[PBEsol+U+SOC] cubic SrCaFeSnO6 in F-43m: net magnetization = 0.41 μB/atom
[PBEsol] tetragonal Np2Pt2Sn in P4/mbm: N(E) within ~0.2 eV of E_F = 3.121 states/eV per atom, spin polarization near the Fermi level = 80.27 %, largest local magnetic moment (spin contribution) = 3.275 Bohr magnetons
[mBEEF] HfP2O6F2 in P-3m1: calculated minimum vertical band gap = 5.457 eV
[SevenNet-l3i5 (machine-learned potential)] orthorhombic lanthanum ferrite (LaFeO3) in Imma, +1.6% isotropic strain within the (001) plane: cell volume per atom = 12.8 A^3/atom [observed: unstrained LaFeO3 (Pnma): volume = 12.11 Å³/atom (diffraction)]
[HSE06+D3] C10H5F5Fe in P21/m, at 2 GPa: calculated minimum vertical band gap = 4.894 eV
[r2SCAN] Pd2Au3CoIn3 in P-62m, at 5 GPa: N(E) within ~0.2 eV of E_F = 0.341 states/eV per atom, spin polarization near the Fermi level = -14.78 %, largest local magnetic moment (spin contribution) = 1.867 Bohr magnetons
[PET-OMat-S (machine-learned potential)] LiAuBi2Se4 in P2/m: E_form = -0.42 eV per atom
[vdW-DF-cx] tetragonal Lu2IrCo in P4/mmm, pressurized to 10 GPa: net magnetization = 0.06 μB/atom
[r2SCAN] monoclinic CsK2TlCl4 in P2/m, +1% isotropic strain within the (010) plane: electron band mass = 0.72 m₀
[r²SCAN-L] tetragonal Rh5Ni3 in I-4m2: net magnetization = 0.55 μB/atom
[PBEsol] U2BiN2 in I4/mmm: unit cell dimension a = 3.853 Å, lattice parameter c = 12.32 Å, theoretical density = 12.95 g/cm³, average nearest-neighbour interatomic distance = 2.456 Å, distance from nitrogen to the closest atom in its first coordination shell = 2.231 Å, largest N–ligand distance in the first coordination shell = 2.231 Å [observed: a = 3.929, c = 12.548 Å (diffraction)]
[HSE06] tetragonal Pb4MgS3Se2 in I4mm, +4.5% shear, axes [100] and [001] (remark: doubtful: the cells may differ in a second way, such as a distortion that only some of them made, so their differences needn't come from the stated change): calculated minimum vertical band gap = 1.103 eV, strain energy per atom = -0.696 meV atom⁻¹, τ = 0.187 GPa
[SevenNet-0 (machine-learned potential)] Rb2PdPtO4 in C2, C2 order: B_0 = 30 GPa
[HSE06] monoclinic ZrNbV4 in Cm: N(E) within ~0.4 eV of E_F = 0.995 states/eV per atom
[HSE06] orthorhombic Be2Zn2STe3 in Pmm2: cell volume per atom = 23.2 A^3/atom
[r²SCAN+D3(BJ)] C16H4Br4N4 in P-1, +1.2% biaxial strain in the (100) plane: cell volume per atom = 13.7 A^3/atom
[LDA] Hf4Zn2Sn5 in P2/m (remark: doubtful: it includes the strain energy of another functional's geometry): E_form = -0.23 eV per atom
[OFR2] Pd5SnTe2 in I4/mmm, -1% biaxial strain in the (001) plane: N(E) within ~0.2 eV of E_F = 0.331 states/eV per atom
[rev-vdW-DF2] hexagonal ordered InTe0.5Se0.5 in P-6m2: cell volume per atom = 32.8 A^3/atom
[rVV10] TiSHCl in R3m, +1.6% biaxial strain in the (0001) plane: cell volume per atom = 15.4 A^3/atom
[r2SCAN] gamma''-NbNi3 in I4/mmm, -0.75% biaxial strain in the (001) plane: unit cell dimension a = 3.578 Å, lattice parameter c = 7.476 Å, theoretical density = 9.333 g/cm³, average nearest-neighbour interatomic distance = 2.530 Å, distance from nickel to the closest atom in its first coordination shell = 2.530 Å, largest Ni–ligand distance in the first coordination shell = 2.587 Å [observed: unstrained NbNi3 (γ'' (body-centred tetragonal), I4/mmm): a = 3.624, c = 7.406 Å]
[r2SCAN] cubic Sr2Au6In in Fm-3m: unit cell dimension a = 9.514 Å, theoretical density = 11.35 g/cm³, average nearest-neighbour interatomic distance = 2.865 Å
[PBEsol] triclinic gallium antimonate (GaSbO4) in P1: theoretical density = 5.607 g/cm³, average nearest-neighbour interatomic distance = 1.905 Å, unit cell dimension a = 6.481 Å, b = 7.639 Å, lattice parameter c = 7.647 Å, first-shell ⟨d⟩ at the Sb site = 1.995 Å [observed: GaSbO4 (tetragonal, P42/mnm): density = 6.57 g/cm³]
[LDA] 2H-molybdenum ditelluride: calculated minimum vertical band gap = 0.987 eV [observed: smallest direct gap = 1.06 eV (roughly, as the A exciton's energy, at an unstated temperature, by spectroscopic ellipsometry, on exfoliated multilayer flakes)]
[DD-RSH-CAM] C2H6N4Se2 in P21/c, +0.5% biaxial strain in the (001) plane: calculated minimum vertical band gap = 3.042 eV
[GFN1-xTB (tight binding)] tetragonal Ag5FCl4 in I4/mmm, -1.2% isotropic strain within the (001) plane: calculated minimum vertical band gap = 1.833 eV
[r2SCAN] cubic HfBi in P2_13: N(E) within ~0.2 eV of E_F = 0.435 states/eV per atom, G_VRH = 43.09 GPa, polycrystalline Young's modulus (Hill) = 113.4 GPa, elastic tensor component C11 = 188.4 GPa, elastic tensor component C12 = 59.89 GPa, elastic tensor component C44 = 32.80 GPa
[PBEsol] cubic SrNbS3 in Pm-3m: cell volume per atom = 22.0 A^3/atom
[SevenNet-0+D3(BJ) (machine-learned potential)] orthorhombic Zr2SnSiO8 in Imm2: B_0 = 201 GPa
[PBEsol] trigonal HgSnSe in P3m1: cell volume per atom = 26.3 A^3/atom
[r2SCAN] orthorhombic dicalcium aluminate (Ca2Al2O5) in Immm: cell volume per atom = 17.6 A^3/atom
[r2SCAN] Ru2RhNi2Ga5 in R-3m, +1% uniaxial strain along [0001]: cell volume per atom = 13.0 A^3/atom